Simulation summary

We ran DFT-PBEsol on rock-salt yttrium antimonide (Fm3̄m, cubic) and found that its density of states within about 0.2 eV of the Fermi level is 0.149 states/eV per atom, its melting point is 2189 K and its mean Fermi velocity is 7.427 10⁵ m/s. When it is measured, the melting point is 2310 °C (cubic).
When monoclinic cobalt monogermanide (-2.4% biaxial strain in the (001) plane) is calculated with DFT-PBEsol (remark: doubtful), the energy relative to the unstrained cell is 15.86 meV/atom.
We ran SevenNet-l3i5 (machine-learned potential) on tetragonal indium gallium phosphide InGaP₂ (P4̄m2, tetragonal) (on the lattice of InGaAs2) (remark: without LO-TO splitting) and found that its highest zone-center phonon frequency is 308 cm-1. In the lab, unstrained InGaP2 (alloy, F-43m) shows a highest zone-centre phonon of 372 cm⁻¹ (infrared transmission).
We ran DFT-r2SCAN on Cu3Au-type MnPt₃ and found that its net magnetic moment is 1.16 μB/atom. In experiments on it, the saturation moment per atom is 1.03 μB (Cu3Au type, 77 K).
When Zn2PCl (P3m1) is calculated with SevenNet-l3i5+D3(BJ) (machine-learned potential), the bulk modulus is 34 GPa.
We ran DFT-PBEsol on tetragonal GeSi₃ (P4̄m2, tetragonal) and found that its calculated band gap is 0.28 eV.
When trigonal BaHf₃LaLiO₉ (P3m1, trigonal) is calculated with MACE-MPA-0 (machine-learned potential) (remark: without LO-TO splitting), the highest zone-center phonon frequency is 829 cm-1.
We ran CHGNet 0.3.0 (machine-learned potential) on spinel cadmium chromium selenide (-1% uniaxial strain along [111]) and found that its volume is 22.9 Å³/atom. As measured, unstrained CdCr2Se4 (Fd-3m) has a volume of 22.12 Å³/atom (diffraction).
We ran DFT (LDA) on AuCu3Ge4 (P2/m) (+3% uniaxial strain along [100], other dimensions held) and found that its density of states within about 0.2 eV of the Fermi level is 0.361 states/eV per atom.
We ran DFT-PBEsol on hexagonal BNi₆Si₂ (P6̄2m, hexagonal) (-0.5% biaxial strain in the (0001) plane) and found that its density of states within about 0.2 eV of the Fermi level is 0.451 states/eV per atom.
When tetragonal magnesium cadmium iron oxide Mg₆CdFeO₈ (P4/mmm, tetragonal) (+0.5% biaxial strain in the (001) plane) is calculated with PET-OMat-S (machine-learned potential), the energy relative to the unstrained cell is 0.391 meV/atom and the mean in-plane stress, positive in tension is 1.186 GPa.
We ran DFT-r2SCAN on rhombohedral CaClNSr (R3m, rhombohedral) (+3.6% biaxial strain in the (0001) plane) and found that its mean electronic relative permittivity is 4.269.
When monoclinic As₃Ga₈P₅ (Pm, monoclinic) (+1% biaxial strain in the (100) plane) is calculated with DFT-PBE, the lattice constant a is 6.796 Å, the lattice constant b is 3.983 Å, the lattice constant c is 13.12 Å, the density is 4.383 g/cm³, the mean distance to the nearest neighbour is 2.409 Å and the shortest distance from As to its first shell of neighbours is 2.460 Å.
When rhombohedral AsGa₄Sb₃ (R3m, rhombohedral) (+4.5% biaxial strain in the (0001) plane) is calculated with DFT-PBEsol, the strain normal to the (0001) plane is -2.126 %.
When an atomically thin sheet of PbCl₂ (lead(II) chloride) (+1.5% biaxial strain in its plane) is calculated with DFT-HSE06, the electron affinity is 3.90 eV.
When tetragonal manganese palladium nitride Mn₃PdN (P4̄m2, tetragonal) (on the lattice of Mn3AgN) is calculated with DFT-r2SCAN, the net magnetic moment is 0.00 μB/atom.
We ran DFT-PBE on orthorhombic PbSO₄ (lead(II) sulfate) (Pmn2₁, orthorhombic) and found that its mean electron effective mass is 0.80 m_e.
When rhombohedral C₂CuLaO₆ (R3̄, rhombohedral) is calculated with DFT-PBEsol (remark: doubtful), the mean electron effective mass is 1.76 m_e.
When rhombohedral gold antimonide Au₅Sb (R32, rhombohedral) is calculated with PET-OMat-S (machine-learned potential) (remark: without LO-TO splitting), the highest zone-center phonon frequency is 126 cm-1.
We ran DFT-PBEsol on RbCl (Pm-3m) (+2.4% biaxial strain in the (110) plane, other dimensions held) (remark: without LO-TO splitting) and found that its highest zone-center phonon frequency is 94 cm-1. Measurements on RbCl (Fm-3m) find a highest zone-centre phonon of 118 cm⁻¹ (film, far-infrared transmission).
We ran rev-vdW-DF2 on rhombohedral CHfNW (R3m, rhombohedral) (remark: doubtful: it includes the strain energy of another functional's geometry) and found that its formation energy is -0.81 eV/atom.
When rhombohedral Ge₃N₈Si₃ (R3, rhombohedral) (-1.2% biaxial strain in the (0001) plane) is calculated with HSE06@PBE, the calculated band gap is 4.49 eV.
When orthorhombic AsMg₃P (Pmm2, orthorhombic) (+1% biaxial strain in the (001) plane) is calculated with DFT-PBEsol, the energy relative to the unstrained cell is 1.569 meV/atom and the mean in-plane stress, positive in tension is 1.103 GPa.
When orthorhombic intermetallic WRe (Cmmm, orthorhombic) (+2% biaxial strain in the (100) plane) is calculated with SevenNet-l3i5 (machine-learned potential), the volume is 15.8 Å³/atom.